When ErGa₄LuNi₂ (Amm2, No. 38) is calculated with MACE-MPA-0 (machine-learned potential), the V/N is 17 A^3/atom.

We ran GGA-PBEsol on AsCaNPb₂ (P4/mmm, No. 123) and found that its V/N is 23 A^3/atom.

We ran PET-MAD-S 1.6 (machine-learned potential) on F₆Na₂Tc (P-3m1, No. 164) and found that its V/N is 12 A^3/atom.

When Ag₅Al (Cmmm, No. 65) is calculated with EAM (force field), the V/N is 17 A^3/atom.

Experimentally, AlSb (F-43m) at ambient pressure has a volume of 28.86 Å³/atom (diffraction). When AlSb (R-3m) (at 4 GPa) is calculated with DFT-LDA, the V/N is 21 A^3/atom.

We ran r2SCAN meta-GGA on In3BN2P2 (P3m1) (at 1.5 GPa) and found that its V/N is 17 A^3/atom.

We ran PET-OMat-S (machine-learned potential) on BiSbU (P4/nmm, No. 129) (+3.6% (001) biaxial strain) and found that its V/N is 30 A^3/atom.

As measured, CH3N3O2S (P-1) has a volume of 11.45 Å³/atom (120 K, diffraction). When CH₃N₃O₂S (P-1, No. 2) is calculated with HSE06+D3, the V/N is 11 A^3/atom.